When Ba3InAs3 in Cmce (elements: metals) is calculated with r2SCAN+rVV10 (remark: another defect is cheaper), the minimum site-exchange energy of two unlike atoms is 2.36 eV. When In2HfS3 in P21/m is calculated with r2SCAN+rVV10, the B0 is 26 GPa. We ran r2SCAN+rVV10 on OsHo4Ge in Pnma and found that its B0 is 81 GPa. We ran r2SCAN, against HSE06's band edges on a Mn substitutional on Ge in GeSiO4 in P3121 and found that its donor transition level below the conduction band minimum is 4.34 eV, its acceptor level above the VBM is 3.82 eV and its deepest defect energy level (above the VBM or below the CBM, whichever is closer) is 2.68 eV. We ran r2SCAN+rVV10 on MgCs4Cl6 in R-3c and found that its modulus of elasticity in shear is 10 GPa and its E is 25 GPa. When AgGd2RbS4 in Cmcm is calculated with r2SCAN+rVV10, the average volume per atom is 24.8 Å^3/atom. When CoLa4O8 in Cmmm is calculated with HSE06 (remark: the magnetic order is undecided), the magnetic moment is 0.00 μB per atom. When Si in an interstitial position in Sc3SbTe3 in I4132 is calculated with r2SCAN+rVV10, the Si-induced change in net cell magnetic moment (one atom added) is 0.00 μ_B. We ran r²SCAN on the (10-12) surface of DyCuSi in P63/mmc (remark: on (10−12), N next to Dy, H to Dy and Si) and found that its r2SCAN E_act for NH3_ads dissociation is 0.84 eV and its r²SCAN transition state energy for dissociative chemisorption of NH3 is -0.28 eV. When ZnPtMg (021) in Cmcm is calculated with r²SCAN, the vacuum work function is 3.92 eV. When Nb3Te in Pm-3n is calculated with PBEsol, the ρ is 9.46 g cm⁻³, the formation energy with respect to competing phases is -5 meV per atom and the DOS at EF is 0.53 per eV per atom. When Nb3ScNa6Si6O24 in P1 is calculated with r²SCAN, the B0 is 102 GPa. We ran r²SCAN on RbGeS2 in Pnma and found that its average volume per atom is 29.2 Å^3/atom. When Nb6InTe8 (10-10) in P-6 is calculated with RPBE, the DFT (RPBE) adsorption energy for H* is -0.87 eV. We ran HSE06 on CdBeS2 in I-42d and found that its theoretical electronic band gap is 3.52 eV. When VBi3O7 (001) in P-1 is calculated with r²SCAN, the surface energy is 0.33 J m⁻². We ran r²SCAN on Sc3SiS2 in P-3m1 and found that its modulus of elasticity in shear is 59 GPa and its E is 144 GPa. We ran r²SCAN on ZnCd3S4 in P-43m and found that its ρ is 4.64 g cm⁻³, its formation energy with respect to competing phases is 13 meV per atom and its cohesive energy of the solid is 2.89 eV atom⁻¹. When Cu8SiS6 in Pmn21 is calculated with HSE06, the theoretical electronic band gap is 1.89 eV. In experiments on Cu8SiS6 (phase matching PDF 00-039-1198, Pmn21), the band gap is 1.84 eV (film, photoluminescence). When LuBa2O4 in I4/mmm is calculated with r²SCAN, the ρ is 6.96 g cm⁻³, the formation energy with respect to competing phases is 48 meV per atom, the cohesive energy of the solid is 5.81 eV atom⁻¹ and the DOS at EF is 0.61 per eV per atom. We ran HSE06 on Sc5C2Br9 in P-1 and found that its theoretical direct band gap is 2.07 eV. We ran r²SCAN on Co2Zr3Ge3 (001) in Cmcm and found that its surface energy is 1.86 J m⁻². We ran r²SCAN on Bi2GaIn (101) in I-42d and found that its surface energy is 0.44 J m⁻². We ran r²SCAN on the neutral Mn vacancy in Co8Mn in I4/mmm (Mn-rich) and found that its formation enthalpy is 2.07 eV.